Computed values

| compound | space group | case | method | remark | result | experimental value |
|---|---|---|---|---|---|---|
| Ga3NPAs | P3m1, no. 156 | - | PET-MAD-S 1.6 (machine-learned potential) | without LO-TO splitting | highest Γ-point phonon frequency 587 cm⁻¹ | - |
| In3GaAs3Sb | Amm2 | - | MACE-MPA-0 (machine-learned potential) | - | formation energy from the elements -0.19 eV/atom | - |
| RbNaO | P4/nmm | - | SevenNet-l3i5+D3(BJ) (machine-learned potential) | - | average volume per atom 22.8 Å^3/atom | - |
| Hf2TiSe6 | Immm, no. 71 | - | DFT-PBE | - | average volume per atom 22.7 Å^3/atom | - |
| CdS | - | atomically thin sheet | GLLB-SC | - | effective mass of electrons 0.45 m_0 | - |
| Li6CoCl8 Suzuki phase | - | -3.6% biaxial strain in the (001) plane | DFT-PBE | - | magnetization M 0.20 μB/atom | - |
| ordered Mg0.125Cd0.5Zn0.375O | Pm, no. 6 | -1.2% uniaxial strain along [001] | DFT (r2SCAN) | - | average volume per atom 14.0 Å^3/atom | - |
| Y4Bi2NbSbSe14 | C2/m, no. 12 | - | SevenNet-0 (machine-learned potential) | without LO-TO splitting | highest Γ-point phonon frequency 212 cm⁻¹ | - |
| hexagonal diamond Si | P6_3/mmc, no. 194 | - | DFT-PBE | - | average volume per atom 20.4 Å^3/atom | Si (Fd-3m): volume = 20.02 Å³/atom (diffraction) |
| Ge3Si3N8 | C2 | - | SevenNet-0 (machine-learned potential) | - | G_H 114.2 GPa; modulus of elasticity (Hill average) 292.2 GPa; polycrystalline Poisson's ratio ν (Hill average) 0.279; Vickers hardness (empirical model) 17.25 GPa; longitudinal wave velocity of the polycrystalline aggregate 8.974 km/s; shear sound speed (polycrystalline) 4.970 km/s | - |
| Pb2BiNbO6 | Amm2, no. 38 | -3% biaxial strain in the (010) plane | MACE-MPA-0 (machine-learned potential) | - | strain energy E_s 8.817 meV/atom; direction-averaged in-plane stress σ_ip (positive for tension) -2.746 GPa | - |
| InGaAlAs3 | Cm, no. 8 | Cm order with 57% unlike pairs | HSE06@PBE | - | calculated energy gap 1.49 eV | - |
| Fe2Pt3Pd3 | P4mm, no. 99 | on the lattice of Fe2Pt3Ni3 | DFT-PBEsol | - | magnetization M 1.00 μB/atom | - |
| La2YAlO6 | P4/mmm, no. 123 | - | MACE-MPA-0 (machine-learned potential) | without LO-TO splitting | highest Γ-point phonon frequency 795 cm⁻¹ | - |
| WTe2 | - | atomically thin sheet, +1% biaxial strain in its plane | Stillinger-Weber (force field) | - | strain energy E_s 2.336 meV/atom; mean in-plane stress (σ_xx + σ_yy)/2 (negative in compression) 0.996 N/m | - |
| GdBiFe2O6 | Pmc21 | - | PBE+U | - | calculated E_CBM − E_VBM over the mesh k-points only (may exceed the true E_g, taken as 0 if below 0.1 eV) 2.64 eV | - |
| Sc4InBP6 | P3m1, no. 156 | - | DFT (r2SCAN) | - | average volume per atom 22.5 Å^3/atom | - |
| TiSiO4 | P-6m2 | +3% uniaxial strain along [1-100] | rigid-ion Morse (force field) | - | strain energy E_s 5.515 meV/atom; uniaxial tensile stress (negative in compression) 3.025 GPa | - |
| ordered Ge0.5Si2.5N4 | Pm, no. 6 | +0.8% uniaxial strain along [100] | HSE06@PBE | - | calculated energy gap 5.43 eV | - |
| InGaSe2 | R3m | +4.5% uniaxial strain along [1-100] | PBEsol+D3(BJ) | doubtful: the gap is so narrow that the bands may be crossed or inverted | calculated energy gap 0.04 eV | - |
| wurtzite MgTe | - | started as wurtzite | DFT-PBE | - | static k value 8.0 | static permittivity = 6.1 (β, wurtzite) |
| ZrSnS4 | P-3m1, no. 164 | - | PBE+D3(BJ) | - | average volume per atom 22.1 Å^3/atom | - |
| GeBi3SbTe7 | P3m1, no. 156 | - | GLLB-SC | - | orientationally averaged effective hole mass (harmonic average) 0.176 m_0 | - |
| Hg2NiF4 | Imma | - | DFT (r2SCAN) | - | max. atomic spin moment m_s 1.750 μB | - |